Calculated properties

rhombohedral In₂Al₅As₇ (R3m, No. 160), substitutional zinc impurity at the indium site (Zn(In)) (site 1 of 2), 1 out of 6
functional: DFT-HSE06
computed widest gap in the density of states around EF: 1.569 eV
computed occupied-unoccupied gap: 0.000 eV

fergusonite GdNbO₄, substitutional copper impurity at the niobium site (Cu(Nb)), 25% Cu doping
functional: DFT-PBEsol
computed widest gap in the density of states around EF: 2.102 eV
computed occupied-unoccupied gap: 0.051 eV
experimental value: undoped GdNbO4 (monoclinic fergusonite, C2/c): band gap 4.93 eV (powder, UV-vis diffuse reflectance)

orthorhombic ordered Mg₀.₂₅Hg₀.₇₅Se₀.₅Te₀.₅ (Cmm2, No. 35), substitutional arsenic impurity at the selenium site (As(Se)), 1 out of 8
functional: DFT-HSE06
computed widest gap in the density of states around EF: 0.593 eV
computed occupied-unoccupied gap: 0.000 eV

CKNSe (P2₁/c), Rb-for-K substitution, 1 of 8 replaced
functional: B1WC
computed widest gap in the density of states around EF: 4.778 eV
computed occupied-unoccupied gap: 4.778 eV